Calculated properties

Calculations on alpha-SnSe (space group Pnma) (shear strain of +2.25% between the [010] and [001] directions) with GLLB-SC yield an electron effective mass m* of 0.22 m₀. With r²SCAN, we obtain for Pt3W (space group Pm-3n) (remark: doubtful: the cell is unstable against strain in DFT) an elastic stiffness constant C11 of 555.8 GPa, an elastic stiffness constant C12 of 160.1 GPa and an elastic stiffness constant C44 of -11.42 GPa. Calculations on AlBNAs (space group P3m1) with r²SCAN yield a volume per atom of 13.0 A^3/atom. Calculations on Sc2InS (space group R3m) (+1.12% shear strain between [0001] and [1-100]) with MACE-MPA-0 (machine-learned potential) yield a strain energy per atom of 0.380 meV atom⁻¹ and a shear stress τ of 0.515 GPa. With GW (G0W0 from r2SCAN), we obtain for Be3Mg2SSe4 (space group R3m) a calculated Eg^dir of 4.348 eV. With SCAN+rVV10, we obtain for Pd5Al3 (space group Cmmm) (remark: doubtful: it includes the strain energy of another functional's geometry) a formation energy from the elements of -0.95 eV atom⁻¹. Calculations on Al2Ir3Mn (space group P-3m1) with PBEsol+SOC yield a total magnetic moment per atom of 0.67 μ_B/atom. With PBEsol+D3(BJ), we obtain for ordered In0.75Ga0.25Te0.5Se0.5 (space group R3m) (remark: doubtful: it includes the strain energy of another functional's geometry) a formation energy from the elements of -0.29 eV atom⁻¹. Calculations on GaCo2Ge (space group Fm-3m) with BEEF-vdW yield an elastic stiffness constant C12 of 123.0 GPa, an elastic stiffness constant C44 of 46.04 GPa, a largest local magnetic moment (spin contribution) of 0.674 μB, an isotropic Poisson ratio (VRH) of 0.360, an aggregate compressional wave velocity VP of 5.052 km s⁻¹ and a S-wave velocity of the polycrystalline material of 2.362 km s⁻¹. Calculations on W7Nb (space group P4/mmm) ([110] axis strained by +3.6%, remaining dimensions unchanged) with r2SCAN-L yield a mean density of states in a window of roughly ±0.2 eV centred on EF of 0.370 states/eV per atom. With r²SCAN, we obtain for Al6Sb5As (space group Cm) a hole effective mass mh* harmonically averaged over directions of 0.209 m₀. Calculations on Bi3Ba2Au8As (space group Pm) with GGA-PBEsol yield a density of 12.65 g cm⁻³, a nearest-neighbor distance averaged over all atoms of 2.859 Å, a unit-cell edge length a of 8.361 Å, a cell length b of 4.799 Å, a c lattice constant of 9.182 Å and a lattice parameter β (conventional cell) of 114.5 °. Calculations on chalcopyrite AlAgTe2 with GGA-PBEsol yield a calculated E_gap of 1.10 eV. As measured, it has a band gap of 2.27 eV (chalcopyrite, direct). Calculations on CS2 (space group Pa-3) (-1.6% biaxial strain in the (001) plane) with rev-vdW-DF2 yield a volume per atom of 25.7 A^3/atom. Calculations on Pb3PdSr (space group I4mm) with r2SCAN+rVV10+SOC yield a formation energy from the elements of -0.46 eV atom⁻¹. Calculations on Ca2Ni3P (space group R-3m) with MS0 yield a volume per atom of 15.1 A^3/atom. With SOGGA, we obtain for Ti2Br5Cl (space group Amm2) (remark: doubtful: the gap is so narrow that the bands may be crossed or inverted) a calculated Eg^dir of 0.120 eV. Calculations on Hf4Al3 (space group P6/mmm) (+3% biaxial strain in the (0001) plane) with GGA-PBEsol yield a volume per atom of 19.5 A^3/atom. With r²SCAN, we obtain for Al3In4Sb7 (space group R3m) (R3m ordering, 43% unlike pairs) a formation energy from the elements of -0.23 eV atom⁻¹. With rSCAN, we obtain for Ba2NiPtRu2Ge4 (space group P-4m2) a mean density of states in a window of roughly ±0.2 eV centred on EF of 0.311 states/eV per atom. With optPBE-vdW, we obtain for ZnPt2Fe (space group Pmmm) (parallel magnetic moments) a calculated E_gap of 0.00 eV. With r²SCAN, we obtain for SrCa3S4 (space group Cmmm) (remark: doubtful) an electron effective mass m* of 0.42 m₀. With GGA-PBEsol, we obtain for In5GaSb5As (space group P3m1) (-0.75% biaxial strain in the (0001) plane) a calculated E_gap of 0.00 eV. With HSEsol, we obtain for MnBa2TeO6 (space group Fm-3m) a largest local magnetic moment (spin contribution) of 4.553 μB. In experiments on it, the ordered moment is 4.34 μB (for Mn, 2.1 K, neutron powder diffraction). With DFT-LDA, we obtain for Zn4FeHf5 (space group P4/mmm) a formation energy from the elements of -0.26 eV atom⁻¹. With DFT-LDA, we obtain for SrNa4CS (space group P-6m2) (remark: doubtful: it includes the strain energy of another functional's geometry) a formation energy from the elements of 0.06 eV atom⁻¹. With PBEsol+DMFT, we obtain for PtRu3Hf8 (space group P4/mmm) a largest lasting magnetic moment of any d shell in the paramagnetic regime of 0.077 μB, a maximum equal-time d-shell moment of 1.461 μB and a quasiparticle mass renormalization of 1.032. Calculations on Ni3PtSiGe (space group P-6m2) (lattice parameters set to CoNi3SiGe values) with GGA-PBEsol yield a mean density of states in a window of roughly ±0.2 eV centred on EF of 0.506 states/eV per atom. With GGA-PBEsol, we obtain for GaRuFe (space group P2_1/m) a calculated E_gap of 0.00 eV. With r²SCAN, we obtain for Al2Mo5C2N (space group R-3m) (at p = 5 GPa) a mean density of states in a window of roughly ±0.2 eV centred on EF of 0.826 states/eV per atom. Calculations on AuS2I (space group C222_1) with r2SCAN+D3(BJ) (remark: doubtful) yield a hole effective mass mh* harmonically averaged over directions of 0.716 m₀. With r2SCAN-L, we obtain for Cs2PbZn2S4 (space group C2/m) (+1.6% biaxial strain in the (001) plane) a hole effective mass mh* harmonically averaged over directions of 1.318 m₀, a strain energy per atom of 1.905 meV atom⁻¹ and an avg. in-plane stress (+ = tension) of 1.016 GPa.